Computed values

BaPtAs2 (space group Cmcm) by r²SCAN+rVV10 -> computed band gap 0.00 eV
Zn2GeO4 (space group #148) by r²SCAN+rVV10 -> computed band gap 2.69 eV [measured: band gap = 4.4 eV (powder, diffuse reflectance)]
AgMg2AlSe4 (space group I-42m) by evGW0 -> computed band gap 3.63 eV
Ba3Ca2Si2N6 (space group C2/c) by HSE06 -> computed band gap 2.68 eV
CaIn2O4 (space group #62) by HSE06 -> computed band gap 3.53 eV [measured: band gap = 3.2 eV (powder, approximate, RuO2-loaded photocatalyst)]
Rb7O2Br3 (space group #139) by HSE06 -> computed band gap 1.70 eV
Mg2Hg2OF6 (space group #227) by HSE06 -> computed band gap 2.87 eV
Zn4OTe3 (space group P-43m), start: HSE06 by GW (G0W0 from HSE06) -> computed band gap 0.83 eV
Y2Nb2C3 (space group #12) by r2SCAN -> computed band gap 0.00 eV
beta-RhBi2 by r²SCAN+D4 -> computed band gap 0.00 eV [measured: RhBi2 (phase not stated): band gap = 0 eV (a metal, no gap)]
Tl2MgSnTe4 (space group I-42m) by HSE06 -> computed band gap 0.95 eV
PbAl2O4 (space group #40) by HSE06 -> computed band gap 5.27 eV